Computed values

Crystal & Space group & System & Method & Remark & Result & experiment \\
\hline
Zn$_2$LiCsP$_2$ & P-3m1 & - & GW (G0W0@r²SCAN) & - & theoretical bandgap energy 1.84 eV & - \\
VTaP2 & Imm2 & on the lattice of VMoP2 & r2SCAN meta-GGA & doubtful & electron-phonon coupling strength λ 0.059; electron mean free path (EMFP) at room temperature 33.09 nm & - \\
LiYAuGa & F-43m & - & PET-OMat-S (machine-learned potential) & without LO-TO splitting & highest-frequency Γ mode without LO–TO splitting 273 1/cm & - \\
K$_2$RbFrOI$_2$ & I4mm & - & DFT (PBEsol) & without LO-TO splitting & highest-frequency Γ mode without LO–TO splitting 262 1/cm & - \\
InPd$_6$Ti & P4/mmm & - & HSE06 hybrid DFT & doubtful: it includes the strain energy of another functional's geometry & ΔH$_f$ -0.74 eV per atom & - \\
Sr2IrGaN & P4/mmm & - & SevenNet-l3i5 (machine-learned potential) & without LO-TO splitting & highest-frequency Γ mode without LO–TO splitting 639 1/cm & - \\
Si$_3$Ge$_2$Sn & P3m1 & - & GFN1-xTB (tight binding) & - & mean atomic volume 24.1 A^3/atom & - \\
2H-AlP & - & +0.8% (0001) biaxial strain & DFT (PBEsol) & - & theoretical bandgap energy 1.80 eV & unstrained AlP (zinc blende, F-43m): band gap = 2.43 eV (298 K) \\
MgCa$_2$TeO$_6$ & C2/m & - & r2SCAN meta-GGA & - & mean atomic volume 11.7 A^3/atom & - \\
ZnLaAs & P6$_3$/mmc & - & HISS & - & theoretical bandgap energy 0.00 eV & - \\
YSc$_2$ & I4/mmm & - & r2SCAN meta-GGA & - & ΔH$_f$ 0.08 eV per atom & - \\
SnPdTi$_6$ & Pm-3 & - & r2SCAN meta-GGA & doubtful: the average over energy may be far from the value at the Fermi level itself, and can even change the other way & mean density of states in a window of roughly ±0.2 eV centred on E$_F$ 1.043 states/eV per atom & - \\
InAsS$_3$ & Cmc2$_1$ & - & TASK & - & m$_e$* 0.42 m0 & - \\
chalcopyrite SnZnN$_2$ & I-42d & +1% (001) biaxial strain, out-of-plane dimension fixed & HSE06 hybrid DFT & - & avg. NN distance r$_{NN}$ 2.072 Å; shortest N nearest-neighbour distance 2.070 Å; largest N–ligand distance in the first coordination shell 2.079 Å & - \\
InTe & Fm-3m & under uniaxial strain of -3% in the [111] direction & r2SCAN meta-GGA & - & mean atomic volume 29.9 A^3/atom & unstrained InTe (Fm-3m): volume = 29.22 Å³/atom (diffraction) \\
Zn$_2$LaMg$_2$ & I4/mmm & -2% (110) biaxial strain & vdW-DF2 & doubtful: the differences between the cells may be largely numerical noise or rounding & lowest optical phonon frequency at Γ (imaginary shown as negative) 97.21 1/cm & - \\
MgCdGe2Bi4 & I-4 & - & DFT (PBEsol) & - & mean density of states in a window of roughly ±0.4 eV centred on E$_F$ 0.168 states/eV per atom & - \\
Al$_6$RuIrTi & P4mm & - & DFT (PBEsol) & - & bulk modulus K 119 GPa & - \\
Lu$_3$O$_4$Br & P4/mmm & - & optB86b-vdW & - & hole conductivity effective mass (directional harmonic mean) 1.169 m0 & - \\
SnCdSiO$_5$ & C2/c & - & r2SCAN meta-GGA & - & lowest optical phonon frequency at Γ (imaginary shown as negative) 12.97 1/cm; mean high-frequency relative permittivity 3.478; isotropically averaged refractive index n(λ → ∞) 1.865 & - \\
SnPt$_7$ & Fm-3m & - & HSE06 hybrid DFT & - & lowest optical phonon frequency at Γ (imaginary shown as negative) 64.92 1/cm & - \\
HgZnSSe & Cc & - & DFT (PBEsol) & - & v$_t$ (polycrystal) 1.833 km s⁻¹; θ$_D$ from the mean sound velocity 213.7 K & - \\
Al$_2$CaSrSi$_2$O$_8$F$_2$ & C2 & -0.75% (010) biaxial strain & r2SCAN meta-GGA & - & cell parameter a 6.461 Å; b lattice parameter 8.629 Å; cell length c 6.913 Å; volumetric mass density 3.824 g/cc; avg. NN distance r$_{NN}$ 1.771 Å; shortest Sr nearest-neighbour distance 2.386 Å & - \\
CuAlTi$_2$ & P4/mmm & - & HSE12 & - & theoretical bandgap energy 0.00 eV & - \\
MoSiC2 & P63mc & - & HSE06 hybrid DFT & doubtful: it includes the strain energy of another functional's geometry & ΔH$_f$ 0.34 eV per atom & - \\
SnMg$_6$S$_8$ & Fm-3m & - & r2SCAN meta-GGA & without LO-TO splitting & highest-frequency Γ mode without LO–TO splitting 364 1/cm & - \\
LaAcK$_2$S$_4$ & P2/m & - & r2SCAN meta-GGA & - & cell parameter a 7.555 Å; b lattice parameter 4.361 Å; cell length c 7.759 Å; volumetric mass density 3.931 g/cc; avg. NN distance r$_{NN}$ 3.027 Å; lattice angle β of the conventional cell 108.9 degrees & - \\
GaZn$_2$AgSe$_4$ & I-42m & - & PET-OMat-S+D3(BJ) (machine-learned potential) & - & mean atomic volume 23.7 A^3/atom & - \\
BiTa$_2$Li$_3$O$_9$ & P-3m1 & - & r2SCAN meta-GGA & - & mean atomic volume 12.7 A^3/atom & - \\
Hg$_2$Cd$_2$PbSe$_5$ & I-4m2 & - & AK13 & - & hole conductivity effective mass (directional harmonic mean) 0.384 m0 & - \\
TlZnCsF$_4$ & I4mm & - & DFT (PBEsol) & - & C13 17.95 GPa; C33 39.59 GPa; C44 3.06 GPa; Poisson's ratio (Hill) 0.361 & - \\
CdZnMg$_2$Se$_4$ & Cm & +3% (010) biaxial strain & SOGGA & - & mean atomic volume 26.3 A^3/atom & - \\